Simulation summary

crystal & space group & functional & result & measured \\
\hline
Au & P$\bar{3}$, no. 147 & r2SCAN+rVV10 & volume 17.5 Å³/atom & Au (Fm-3m): volume 16.96 Å³/atom (diffraction) \\
VFeBi & F$\bar{4}$3m, no. 216 & DFT-r2SCAN & magnetic moment 0.02 μB/atom & - \\
BeGa$_{2}$SiN$_{4}$ & I$\bar{4}$2m, no. 121 & DFT-r2SCAN & magnetic moment 0.00 μB/atom & - \\
AgZnGaTe$_{3}$ & Cm, no. 8 & DFT-HSE06 & calculated band gap 0.98 eV & - \\